Simulation summary

At the LDA level, a sheet of graphite (C) in P63/mmc (2 layers) (remark: doubtful) shows a work function φ of 4.52 eV. Measurements on C (graphene, P63/mmc) find a work function of 4.6 eV (monolayer).
According to LDA, substitutional cadmium on the indium site in trigonal InGa3Te2Se2 in P3m1 (1 in 4) has a theoretical maximum bandgap in the neighbourhood of the Fermi energy of 0.352 eV and a theoretical highest occupied to lowest unoccupied eigenvalue gap of 0.000 eV.
At the LDA level, hexagonal MnNiP in P-62m shows a density of electronic states g(E) within roughly 0.4 eV on either side of the Fermi level of 0.663 states/eV per atom, a spin polarization around the Fermi energy of -40.01 % and a maximum local spin moment of 2.671 μ_B.
At the PBEsol level, tetragonal ordered PbS0.5Se0.5(110) in P4/mmm (6.0 Å film) shows a CBM depth below vacuum of 3.12 eV.
At the r2SCAN+D3(BJ) level, tetragonal cadmium dichloride in P-4m2 shows a formation enthalpy of -1.31 eV atom⁻¹. Experiment gives CdCl2 (R-3m) a formation enthalpy of -391.5 kJ/mol (298 K).
At the vdW-DF2 level, a sheet of α-molybdic anhydride in Pnma (2 layers) shows an effective mass of electrons of 0.73 m₀.
According to revTPSS, substitutional chlorine on the oxygen site in tetragonal Cd2ZrO4 in I41/amd (1 in 16) (remark: doubtful: it includes the strain energy of another functional's geometry) has a substitution energy of 2.34 eV.
According to r2SCAN, L12 Ag3Au has a volume per atom of 17.3 Å³/atom.